First-principles data

Within r2SCAN, tetragonal In3Y2 (P4/mbm, tetragonal) is found to have a calculated bandgap energy of 0.00 eV.

Within HSE06, Y2Be2FeSi2O10 (P21/c) is found to have a calculated bandgap energy of 4.06 eV.

Within r²SCANh, monoclinic PdCuAsSe2 (P21/c, monoclinic) is found to have a calculated bandgap energy of 0.14 eV.

Within DD-RSH-CAM with spin-orbit coupling, triclinic Ti3MgLa2Ca2O12 (P1, triclinic) is found to have a calculated bandgap energy of 4.91 eV.

monoclinic Cd2Ge2AsP3 (C2, monoclinic) was studied in HSE06, where its calculated bandgap energy equals 1.35 eV.

tetragonal GaMg2AgS4 (I-42m, tetragonal) was studied in G0W0 with spin-orbit coupling, where its calculated bandgap energy equals 3.73 eV.

monoclinic Ir2Mg4B3 (C2/m, monoclinic) was studied in r2SCAN, where its calculated bandgap energy equals 0.00 eV.

Within HSE06, monoclinic AlCs3Te3 (P21/c, monoclinic) is found to have a calculated bandgap energy of 3.03 eV.

Within GW (G₀W₀@r²SCAN), rock-salt MgS (Fm-3m, cubic) is found to have a calculated bandgap energy of 4.78 eV.

Within HSE06, monoclinic InTe2 (C2/m, monoclinic) is found to have a calculated bandgap energy of 0.09 eV.

LiCu3TiTe4 (P-43m) was studied in r2SCAN, where its calculated bandgap energy equals 1.19 eV. As measured, LiCu3TiTe4 (P-43m) has a band gap of 1.34 eV (powder, diffuse reflectance).

monoclinic CdAg2GeTe2Se2 (C2, monoclinic) was studied in HSE06+D3, where its calculated bandgap energy equals 0.88 eV.

triclinic Mn7MgCu8O16 (P-1, triclinic) was studied in r²SCAN+U, where its calculated bandgap energy equals 0.00 eV.

orthorhombic Al4ZnCa3O10 (Pca21, orthorhombic) was studied in HSE06, where its calculated bandgap energy equals 5.38 eV.

monoclinic VSi17N24 (Pm, monoclinic) was studied in HSE06, where its calculated bandgap energy equals 2.82 eV.

Al2Te3 (Cc) was studied in r²SCAN+rVV10, where its calculated bandgap energy equals 1.77 eV. Experiment gives Al2Te3 (hexagonal, P63mc) a band gap of 2.3 eV.

tetragonal Ni12Fe3Nb (P4/mmm, tetragonal) was studied in r2SCAN, where its calculated bandgap energy equals 0.00 eV.

Within HSE06, SrLa2WO7 (P21/c) is found to have a calculated bandgap energy of 4.51 eV.

monoclinic BiTeO3I (P21/c, monoclinic) was studied in r²SCAN+D4, where its calculated bandgap energy equals 2.74 eV.

Within HSE06, Ba24Nb15SbO64 (R3m) is found to have a calculated bandgap energy of 5.68 eV.

Within HSE06, cubic Ca6SiO8 (Fm-3m, cubic) is found to have a calculated bandgap energy of 4.34 eV.

triclinic NiTe7Se8O32 (P1, triclinic) was studied in HSE06, where its calculated bandgap energy equals 3.71 eV.

Within an optimally tuned hybrid with spin-orbit coupling, rhombohedral MoMg3O6 (R-3, rhombohedral) is found to have a calculated bandgap energy of 4.44 eV.

Within r2SCAN, triclinic NiAsO3 (P1, triclinic) is found to have a calculated bandgap energy of 2.23 eV.